First-principles data

According to PET-OMat (a learned potential that was trained on PBE), at its own relaxed structure and not DFT's, orthorhombic disilver sulfate has a cell volume per atom of 15 Å3/atom. Experimentally, it has a volume of 13.40 Å³/atom (diffraction).
According to optB86b-vdW, anti-CdCl2-type yttrium hypocarbide has a cell volume per atom of 22 Å3/atom. In the lab, it shows a volume of 22.71 Å³/atom (diffraction).
At the MS2 level, orthorhombic SbSBr (antimony sulfide bromide) (Pnma) shows a cell volume per atom of 28 Å3/atom. Measurements on it find a volume of 26.75 Å³/atom (diffraction).
At the vdW-DF-cx level, layered perovskite SRO214 (I4/mmm) shows a cell volume per atom of 13 Å3/atom. Experimentally, it has a volume of 13.60 Å³/atom (diffraction).
According to HSE06+D3, tetragonal platinous sulfide has a cell volume per atom of 18 Å3/atom. As measured, it has a volume of 18.36 Å³/atom (diffraction).
At the r2SCAN0 level, defect stannite HgIn₂Te₄ shows a cell volume per atom of 35 Å3/atom. As measured, HgIn2Te4 (I-4) has a volume of 33.81 Å³/atom (diffraction).
At the r2SCAN+D3 level, tetragonal Li₂B₄O₇ (LB4) (I4₁cd) shows a cell volume per atom of 9 Å3/atom. Measurements on it find a volume of 8.89 Å³/atom (diffraction).
At the r2SCAN+D4 level, α-elemental tantalum shows a cell volume per atom of 18 Å3/atom. As measured, Ta (Im-3m) has a volume of 18.06 Å³/atom (diffraction).
According to rVV10, cubic perovskite calcium titanium trioxide has a cell volume per atom of 12 Å3/atom. Measurements on CaTiO3 (Pnma) find a volume of 11.17 Å³/atom (diffraction).
At the RPBE level, orthorhombic barium iron selenide BaFe₂Se₃ (Pnma) shows a cell volume per atom of 27 Å3/atom. Experiment gives it a volume of 24.50 Å³/atom (5 K, diffraction).
According to RPBE, lacunar spinel AlV₄S₈ (F4̄3m) has a cell volume per atom of 18 Å3/atom.
At the DFT (PBEsol) level, GdN (Fm-3m) shows a cell volume per atom of 15 Å3/atom. As measured, it has a volume of 15.62 Å³/atom (diffraction).
At the r2SCAN0 level, orthorhombic potassium niobium sulfide K₄Nb₂S₁₁ (Pca2₁) shows a cell volume per atom of 26 Å3/atom. When it is measured, the volume is 25.87 Å³/atom (293 K, diffraction).
According to PBE+D3, alpha-copper indium selenide has a cell volume per atom of 24 Å3/atom. When it is measured, the volume is 24.30 Å³/atom (293 K, diffraction).
At the HSEsol level, Nowotny–Juza lithium zinc nitride shows a cell volume per atom of 9 Å3/atom. Experiment gives LiZnN (F-43m) a volume of 9.67 Å³/atom (diffraction).
At the BLYP level, Cs2TeI6 (Fm-3m) shows a cell volume per atom of 56 Å3/atom.
According to RPBE, L12 FeNi3 (Pm-3m) has a cell volume per atom of 11 Å3/atom. Experimentally, it has a volume of 11.14 Å³/atom (diffraction).
According to DFT (PBE), monazite lanthanum(III) phosphate has a cell volume per atom of 13 Å3/atom. In experiments on LaPO4 (P21/c), the volume is 12.79 Å³/atom (diffraction).
At the DFT (PBEsol) level, Zn2GeO4 (R-3) shows a cell volume per atom of 13 Å3/atom. As measured, it has a volume of 13.41 Å³/atom (diffraction).
According to DFT (PBEsol), B2 ScCu (Pm3̄m) has a cell volume per atom of 17 Å3/atom. Experiment gives it a volume of 17.26 Å³/atom (diffraction).
At the revTPSS level, C15 CsBi₂ shows a cell volume per atom of 38 Å3/atom.
According to MACE-MPA-0 (a learned potential that was trained on PBE), at its own relaxed structure and not DFT's, hexagonal YGa₂ intermetallic (P6/mmm) has a cell volume per atom of 21 Å3/atom. Experiment gives it a volume of 21.05 Å³/atom (diffraction).
According to HSEsol, kagome-staircase nickel orthovanadate has a cell volume per atom of 10 Å3/atom. In the lab, Ni3V2O8 (Cmce) shows a volume of 10.70 Å³/atom (299 K, diffraction).
According to B3LYP, 1T-titanium(IV) telluride (remark: it relaxed far from the starting structure) has a cell volume per atom of 43 Å3/atom. In experiments on it, the volume is 26.76 Å³/atom (diffraction).
According to r2SCAN+rVV10, Pb2O3 (P21/c) has a cell volume per atom of 15 Å3/atom. Experimentally, Pb2O3 (P21/c) has a volume of 15.28 Å³/atom (diffraction).
According to DFT (r2SCAN), hexagonal neodymium nickel boride Nd₃Ni₁₃B₂ (P6/mmm) has a cell volume per atom of 13 Å3/atom. In experiments on it, the volume is 13.14 Å³/atom (diffraction).
At the hybrid DFT (HSE06) level, rock-salt lutetium(III) nitride shows a cell volume per atom of 14 Å3/atom. In the lab, LuN (Fm-3m) shows a volume of 13.53 Å³/atom (diffraction).
At the optB86b-vdW level, Ti₂GeC MAX phase (P6₃/mmc) shows a cell volume per atom of 13 Å3/atom.
At the PBE+D3 level, Nb5Ge3 (I4/mcm) shows a cell volume per atom of 16 Å3/atom.
According to revTPSS, orthorhombic cesium copper niobium selenide Cs₂CuNbSe₄ (Fddd) has a cell volume per atom of 34 Å3/atom. As measured, Cs2CuNbSe4 (Fddd) has a volume of 33.39 Å³/atom (293 K, diffraction).
According to optB88-vdW, B2 TiCo (Pm3̄m) has a cell volume per atom of 13 Å3/atom.
According to r2SCAN+rVV10, 1T-chromium ditelluride has a cell volume per atom of 26 Å3/atom.